formula, symmetry, system, method, remark, volume [Å³/atom], lab value
Al6 C10 Hf3 Ti3, P3m1, under 10 GPa pressure, DFT (PBE), -, 10.9, -
defect chalcopyrite CdIn2Te4, -, -, DFT (r2SCAN), -, 36.4, volume 34.10 Å³/atom (diffraction)
Ge1 O3 Sn1, Amm2, -, AM05, -, 13.8, -
Ge1 O8 Ti3, P312, -, DFT (PBEsol), -, 23.1, -
Al7 Co2 Cu4 Ni2, P3m1, -, EAM (force field), -, 15.1, -
B1 HfC, -, -, DFT-LDA, -, 12.0, -
Cs1 K1 Se1, F-43m, -, PET-OMAD-S+D3(BJ) (machine-learned potential), -, 40.2, -
SnSi2O6, C222, +1% uniaxial strain along [010], DFT-LDA, -, 15.8, -
Sn1 Te8 Ti2 Zr1, C2/m, -0.75% uniaxial deformation along [010], PBE+D3(BJ), -, 28.0, -
La1 Si2 Zn3, P6/mmm, -, revTPSS, -, 17.4, -
O10 Sn3 Ti2, Cmm2, -, DFT (r2SCAN), -, 11.4, -
InGa3Al2N6, Cm, -, PET-MAD-S 1.6 (machine-learned potential), -, 11.7, -
Co1 Mo2 S4, C2/m, -, GFN1-xTB (tight binding), -, 16.0, volume 15.82 Å³/atom (diffraction)
ordered Mg0.5Zn0.5O, P3m1, biaxially strained by +3.6% in the (0001) plane, MACE-MPA-0+D3(BJ) (machine-learned potential), -, 12.3, -
Hf4 Ni3 P8, P-4m2, -, SevenNet-l3i5 (machine-learned potential), -, 14.9, -
Ag4 Na1 Sb2, R-3m, -, PET-OMat-S (machine-learned potential), -, 23.5, -
Ca1 O6 Sn1 Sr1 Zr1, F-43m, -, DFT (PBEsol), -, 13.6, -
Ga2 In1 N4 Y1, I-4, -, PET-OMat-S+D3(BJ) (machine-learned potential), -, 14.0, -
rock-salt HfN, Fm-3m, biaxially strained by -1.6% in the (001) plane, DFT (PBE), -, 11.4, unstrained HfN (Fm-3m): volume 11.53 Å³/atom (diffraction)
Pb2 Sn1 Sr1, P4/mmm, under 0.5 GPa pressure, DFT (r2SCAN), -, 30.1, -
scheelite-type AgTcO4, I41/a, +3% uniaxial deformation along [001], r2SCAN+SOC, -, 13.6, "unstrained AgTcO4 (I41/a): volume 13.84 Å³/atom (100 K, diffraction)"
Mg1 O8 Ti4, R-3m, biaxially strained by +1.5% in the (0001) plane, DFT-LDA, -, 11.0, -
SiGe, P3m1, +2.4% biaxial strain in the (0001) plane, LAK, -, 23.1, -
CuCr4VS8, F-43m, +1.5% biaxial strain in the (001) plane, DFT (PBE), not the ground state, 17.9, -
Co1 O4 V1, Cmmm, biaxially strained by +2% in the (100) plane, DFT (PBE), -, 9.6, -
O6 Sn1 Sr2 Ti1, Pmm2, -, DFT (PBE), -, 13.2, -
Fe2 Ni1, I4/mmm, biaxially strained by -0.8% in the (001) plane, DFT (PBE), -, 11.3, -
rock-salt CdTe, -, -, DFT (PBEsol), -, 27.1, CdTe (F-43m): volume 34.01 Å³/atom (diffraction)
Y4MgZnS8, F-43m, +0.75% uniaxial strain along [111], DFT (r2SCAN), -, 24.2, -
Co2 Cu2 Ir1 Pt1, P3m1, +1% uniaxial deformation along [0001], SevenNet-l3i5 (machine-learned potential), -, 12.8, -
Cd2 Co1 Mg1 O4, P3m1, -, DFT-LDA, not the ground state, 13.2, -
Sn5Ge11, P3m1, -, DFT (r2SCAN), -, 26.6, -